DFT results

Within TM, the (101) tetragonal intermetallic Mg4Pd5Bi surface (#123) (9.5-Å-thick slab) is found to have a work function of 3.83 eV.
The point defect Cl_{S} (next to 3 Sn) in a sheet of TaSn2S4Se2 (1 out of 12) was studied in WC (remark: doubtful), where its work function equals 5.38 eV.
the (100) tetragonal intermetallic Ti2Pt2In surface (#127) (3.7-Å-thick slab) was studied in DFT-PBEsol, where its work function equals 4.32 eV.
Within DFT-r2SCAN, the (010) surface of Fe5Ni6Cu (Cmmm) (5.3 Å film) is found to have a work function of 4.69 eV.
Within optPBE-vdW, a (100) slab of intermetallic BaMgIn3 (ca. 7 Å thick, outermost indium exchanged for aluminum) is found to have a work function of 3.45 eV.
Within TASK, the (110) tetragonal intermetallic Mg3AgCu2 surface (#123) (6.6-Å-thick slab) is found to have a work function of 3.68 eV.
The (110) surface of MgCu2In (Fm-3m) (11.1 Å film) was studied in DFT-r2SCAN, where its work function equals 4.22 eV.
the (10-10) trigonal intermetallic Ti3TaNb2Ru6 surface (#164) (3.8-Å-thick slab) was studied in DFT-HSE06, where its work function equals 3.99 eV.
A (010) slab of intermetallic Ba3Au4 (ca. 12 Å thick, outermost gold exchanged for copper) was studied in DFT-r2SCAN, where its work function equals 2.46 eV.
the (100) ThCr2Si2-type NpFe2Ge2 surface (4.0-Å-thick slab) was studied in r²SCAN+SOC (remark: doubtful), where its work function equals 4.46 eV.
Within HISS, the (110) monoclinic intermetallic Nb4W3Mo4 surface (#12) (13.3-Å-thick slab) is found to have a work function of 4.35 eV.
Within DFT-r2SCAN, the (010) face of orthorhombic hafnium niobium phosphide (HfNb2P) (#63) (14.7-Å-thick slab) is found to have a work function of 3.75 eV.
Within DFT-PBEsol, a (11-20) slab of tantalum tungsten carbide (TaWC2) (ca. 7 Å thick, outermost tantalum exchanged for titanium) is found to have a work function of 3.98 eV.
the (101) tetragonal intermetallic Ti4CoBi2 surface (#140) (8.7-Å-thick slab) was studied in DFT-HSE06, where its work function equals 3.77 eV.
A (111) slab of niobium metal (Nb) (ca. 11 Å thick, outermost niobium exchanged for titanium) was studied in DFT-r2SCAN, where its work function equals 3.79 eV.
Within DFT (LDA), the (110) surface of Pt (I4/mmm) (21.3 Å film) is found to have a work function of 5.96 eV. When Pt (Fm-3m) is measured, the work function is 5.4 eV ((110) face).
Within BEEF-vdW, the (100) monoclinic intermetallic Pt3Au2Cu4 surface (#12) (12.0-Å-thick slab) is found to have a work function of 5.06 eV.
the (110) cubic intermetallic RuPdGa2 surface (#225) (6.4-Å-thick slab) was studied in BEEF-vdW, where its work function equals 4.94 eV.
Within MS-B86bl, the (100) face of tetragonal calcium nickel silver germanide (CaNiAgGe) (#129) (7.9-Å-thick slab) is found to have a work function of 3.07 eV.
the (10-11) hcp aluminum surface (6.5-Å-thick slab) was studied in HSEsol, where its work function equals 4.21 eV. In the lab, Al (phase not stated) shows a work function of 4.2 eV (mean of literature values).
The (001) surface of LaFeSi2 (Cmcm) (10.0 Å film) was studied in HSE12s (remark: doubtful), where its work function equals 3.61 eV.
The (100) face of tetragonal strontium magnesium indium germanide (SrMg2InGe) (#107) (6.8-Å-thick slab) was studied in MVS, where its work function equals 3.45 eV.
Within DFT-PBEsol, the (101) surface of Hf4CuP (P4/mcc) (4.0 Å film) is found to have a work function of 3.75 eV.
The (10-10) surface of Zr3PtPd2Al3 (P-62m) (11.9 Å film) was studied in r²SCAN+SOC, where its work function equals 3.61 eV.
Within DFT-r2SCAN, the (101) surface of TiNi2Si3 (I4/mmm) (11.0 Å film) is found to have a work function of 4.55 eV.
the (010) monoclinic AuAsTe surface (#8) (10.0-Å-thick slab) was studied in mBEEF, where its work function equals 4.96 eV.
Within DFT-r2SCAN, the (100) orthorhombic intermetallic La4RuIr surface (#65) (4.7-Å-thick slab) is found to have a work function of 2.80 eV.
Within DFT-r2SCAN, the (001) surface of CaAgF4 (I41/a) (10.1 Å film) is found to have a work function of 6.36 eV.
Within DFT-HSE06, the (100) monoclinic intermetallic TaMo10 surface (#12) (11.2-Å-thick slab) is found to have a work function of 3.64 eV.
the (101) tetragonal intermetallic BaLa4 surface (#139) (7.3-Å-thick slab) was studied in r²SCAN+SOC, where its work function equals 2.67 eV.
Within optB88-vdW, the (110) XA-type Fe2CoSi surface (3.9-Å-thick slab) is found to have a work function of 4.81 eV.
Within DFT-PBEsol, the (110) cubic intermetallic CuZnBi surface (#216) (10.9-Å-thick slab) is found to have a work function of 4.36 eV.